Simulation summary

At the HSE06 level, InN (indium mononitride) [F-43m, no. 216] shows a theoretical smallest direct gap of 0.382 eV. Experimentally, InN (F-43m) has a band gap of 0.61 eV (zincblende, direct). According to PBE0, cubic potassium metaniobate has a theoretical smallest direct gap of 4.287 eV. According to HSE06@PBE, ordered Ga₀.₇₅Al₀.₂₅P₀.₇₅As₀.₂₅ [Cm, no. 8] (+3% biaxial strain in the (001) plane) has a theoretical smallest direct gap of 1.673 eV. At the HSE06@PBE level, CaMgH₄ [P2₁/m, no. 11] (-2.25% biaxial strain in the (010) plane) shows a theoretical smallest direct gap of 4.183 eV. According to r2SCAN, calcite-type cobaltous carbonate (+1.5% uniaxial strain along [0001]) has a theoretical smallest direct gap of 1.745 eV. At the HSE06 level, MgCdZnO₃ [P3m1, no. 156] shows a theoretical smallest direct gap of 1.313 eV. According to r2SCAN, LiInTi₂O₆ [R3, no. 146] has a theoretical smallest direct gap of 3.881 eV. According to LDA, SrAgSH [P4/nmm, no. 129] (on the lattice of SrAgSF) has a theoretical smallest direct gap of 1.080 eV. According to PBEsol, SiO2 [P6222] has a theoretical smallest direct gap of 5.803 eV. In the lab, SiO2 (P42/mnm) shows an optical gap of 8.75 eV (single crystal, 290 K, optical absorption threshold). At the PBE0@PBE level, ordered Mg₀.₅Zn₀.₅O [R3m, no. 160] (+2.4% biaxial strain in the (0001) plane, other dimensions held) shows a theoretical smallest direct gap of 4.029 eV. When Mg0.5Zn0.5O (alloy, P63mc) is measured, the band gap is 4.5 eV (film). At the HSE06@PBE level, vacancy-ordered double perovskite rubidium hexabromoplatinate(IV) [Fm-3m, no. 225] shows a theoretical smallest direct gap of 2.306 eV. At the GW (G0W0 from PBE) level, ordered Sn₀.₁₂₅Si₀.₈₇₅ [P-43m, no. 215] (-0.5% biaxial strain in the (001) plane) shows a theoretical smallest direct gap of 0.603 eV. At the HSE06@PBE level, RbGaO₂ [Fd-3m, no. 227] (+1% biaxial strain in the (001) plane) shows a theoretical smallest direct gap of 4.242 eV. At the HSE06@PBE level, Mg₄H₂O₅ [P-3m1, no. 164] (+1% uniaxial strain along [1-100]) shows a theoretical smallest direct gap of 6.090 eV. At the HSE06 level, Cs₄Au₆S₅ [P31m, no. 157] (+4.5% biaxial strain in the (0001) plane) shows a theoretical smallest direct gap of 3.182 eV. According to HSE06@PBE, Ba₂PbHf₃O₉ [P4/mmm, no. 123] (at 5 GPa) has a theoretical smallest direct gap of 5.032 eV. According to LDA, ordered TlGaSe₁.₅Te₀.₅ [P3m1, no. 156] (remark: doubtful: the gap is so narrow that the bands may be crossed or inverted) has a theoretical smallest direct gap of 0.152 eV. According to HSEsol, a sheet of GeSb2Se4 (-1% uniaxial strain in its plane, at right angles to a shortest lattice vector) has a theoretical smallest direct gap of 0.608 eV. At the PBE level, CdZnSnO4 [Pmc21] (at 16 GPa) shows a theoretical smallest direct gap of 1.019 eV. At the GLLB-SC level, CaAl2HfO6 [Imm2] shows a theoretical smallest direct gap of 7.159 eV. At the PBEsol level, Mg₃Hg₃Se₅S [Cm, no. 8] (+1.5% biaxial strain in the (001) plane) (remark: doubtful: the gap is so narrow that the bands may be crossed or inverted) shows a theoretical smallest direct gap of 0.112 eV. At the HSE06 level, a 2D sheet of H₂ZnO₂ (+0.5% biaxial strain in its plane) shows a theoretical smallest direct gap of 3.925 eV. According to HSE06, ScN [P63mc] (on the lattice of InN) has a theoretical smallest direct gap of 4.193 eV. In experiments on unstrained ScN (rock-salt, Fm-3m), the smallest direct gap is 2.1 eV. According to HSE06@PBE, ordered KSn₀.₅Ge₀.₅Cl₃ [Pm, no. 6] (-0.75% biaxial strain in the (100) plane) has a theoretical smallest direct gap of 3.980 eV.